{"compound": "BaPd2Cd3", "space_group": "P6/mmm", "method": "r²SCAN", "volume [Å³ per atom]": 22.9}
{"compound": "InSn2Cl5", "space_group": "I4/mcm", "method": "r²SCAN+rVV10", "volume [Å³ per atom]": 27.0}
{"compound": "In2 K1 P1 S2", "space_group": "P-4m2, No. 115", "method": "r²SCAN+rVV10", "volume [Å³ per atom]": 26.0}
{"compound": "CsCl-type CoBe", "method": "GGA-PBE", "volume [Å³ per atom]": 8.7, "experimental value": "volume 8.85 Å³/atom (diffraction)"}
{"compound": "In1 Rh1 Y2", "space_group": "Fm-3m, No. 225", "method": "r²SCAN", "volume [Å³ per atom]": 23.2}
{"compound": "RbNaMg2F6", "space_group": "I4mm", "method": "GGA-PBEsol", "volume [Å³ per atom]": 12.8}
{"compound": "Hf2MoB2", "space_group": "Cmmm", "method": "r²SCAN", "volume [Å³ per atom]": 13.4}
{"compound": "N1 Sc1 Zr1", "space_group": "R3m, No. 160", "method": "r²SCAN", "volume [Å³ per atom]": 16.1}
{"compound": "B2 Ir2 Pr1", "space_group": "Fddd, No. 70", "method": "r²SCAN", "volume [Å³ per atom]": 15.1}
{"compound": "I1 Ir1 Te1", "space_group": "C2/m, No. 12", "method": "r²SCAN+rVV10", "volume [Å³ per atom]": 28.0}
{"compound": "In2 La5 Th1", "space_group": "P4/mmm, No. 123", "method": "r²SCAN", "volume [Å³ per atom]": 32.2}
{"compound": "Cr1 Cs1 I6 Ni1", "space_group": "F-43m, No. 216", "method": "r²SCAN+rVV10", "volume [Å³ per atom]": 37.8}
{"compound": "BaTi4S8", "space_group": "R-3m", "method": "GGA-PBEsol", "volume [Å³ per atom]": 22.9}
{"compound": "Ca1 In1 Sb1 Te3", "space_group": "C2/m, No. 12", "method": "rev-vdW-DF2", "volume [Å³ per atom]": 32.4}
{"compound": "Al3 Co2 Na5 O10", "space_group": "R-3m, No. 166", "method": "r²SCAN+rVV10", "volume [Å³ per atom]": 9.3}
{"compound": "Ag3 Rb1 S2", "space_group": "P-3m1, No. 164", "method": "r²SCAN", "volume [Å³ per atom]": 29.0, "experimental value": "Ag3 Rb1 S2 (C2/m): volume 23.08 Å³/atom (diffraction)"}